{"compound": "antiperovskite AlCGd3", "method": "PBEsol+U", "density of states within about 0.2 eV of the Fermi level [states/eV per atom]": 0.617, "spin polarisation near the Fermi level [%]": -27.10, "largest spin moment on one atom [μB]": 6.916}
{"compound": "tetragonal CuO2Sr", "method": "SCAN", "density of states within about 0.2 eV of the Fermi level [states/eV per atom]": 0.173, "mean Fermi velocity [10⁵ m/s]": 6.965}
{"compound": "fluorite-type lanthanum dihydride", "space_group": "Fm-3m, #225", "system": "biaxially strained by +3% in the (110) plane", "method": "r²SCAN", "density of states within about 0.2 eV of the Fermi level [states/eV per atom]": 0.319, "mean Fermi velocity [10⁵ m/s]": 5.157, "Drude plasma energy (mean over directions) [eV]": 3.848, "resistivity times mean free path, ρλ (mean over directions) [10⁻¹⁶ Ω m²]": 17.88, "energy relative to the unstrained cell [meV/atom]": 11.45, "mean in-plane stress, positive in tension [GPa]": 3.843, "expt.": "LaH2 (Fm-3m): plasma energy 3.88 eV (film, ellipsometry)"}
{"compound": "CoLaSi3", "space_group": "I4mm, #107", "method": "PBEsol", "density of states within about 0.2 eV of the Fermi level [states/eV per atom]": 0.382, "Drude plasma energy (mean over directions) [eV]": 3.763, "Drude plasma energy (in the basal plane) [eV]": 3.989, "Drude plasma energy (along c) [eV]": 3.265, "resistivity times mean free path, ρλ (mean over directions) [10⁻¹⁶ Ω m²]": 17.42, "resistivity times mean free path, ρλ (in the basal plane) [10⁻¹⁶ Ω m²]": 16.18}
{"compound": "rutile iridium oxide", "system": "-1% strain applied along the [100] axis", "method": "r²SCAN+SOC", "density of states within about 0.2 eV of the Fermi level [states/eV per atom]": 0.452, "energy relative to the unstrained cell [meV/atom]": 0.332, "uniaxial stress, positive in tension [GPa]": -0.994}
{"compound": "B4GaP4Sb", "space_group": "Imm2, #44", "method": "PBEsol", "density of states within about 0.2 eV of the Fermi level [states/eV per atom]": 0.050, "shear modulus (Hill average) [GPa]": 102.0, "Young's modulus (Hill average) [GPa]": 243.2, "Poisson's ratio (Hill average)": 0.192, "Vickers hardness (empirical estimate) [GPa]": 15.40, "longitudinal speed of sound in a polycrystal [km/s]": 7.999}
{"compound": "BaC2Fe2", "space_group": "I4/mmm, #139", "system": "biaxially strained by -3% in the (001) plane", "method": "r²SCAN", "density of states within about 0.2 eV of the Fermi level [states/eV per atom]": 0.852, "energy relative to the unstrained cell [meV/atom]": 27.05, "mean in-plane stress, positive in tension [GPa]": -10.29}
{"compound": "Al2Ni3PdTi2", "space_group": "P-4m2, #115", "system": "+3% shear, axes [001] and [100]", "method": "PBEsol", "density of states within about 0.2 eV of the Fermi level [states/eV per atom]": 0.798, "energy relative to the unstrained cell [meV/atom]": 2.612, "shear stress [GPa]": 2.396}
{"compound": "Hf2Te6Ti", "space_group": "C2/m, #12", "method": "optB88-vdW", "density of states within about 0.2 eV of the Fermi level [states/eV per atom]": 0.348}
{"compound": "V5Ni", "space_group": "P2/m", "system": "+1% biaxial strain in the (001) plane", "method": "r²SCAN+rVV10", "density of states within about 0.2 eV of the Fermi level [states/eV per atom]": 1.185, "energy relative to the unstrained cell [meV/atom]": 2.111, "mean in-plane stress, positive in tension [GPa]": 2.454}
{"compound": "Au2In2BiSb", "space_group": "R3m", "method": "r²SCAN", "density of states within about 0.2 eV of the Fermi level [states/eV per atom]": 0.366}
{"compound": "Ag4Al5Cu", "space_group": "P-6m2, #187", "method": "LDA (VWN)", "density of states within about 0.2 eV of the Fermi level [states/eV per atom]": 0.238}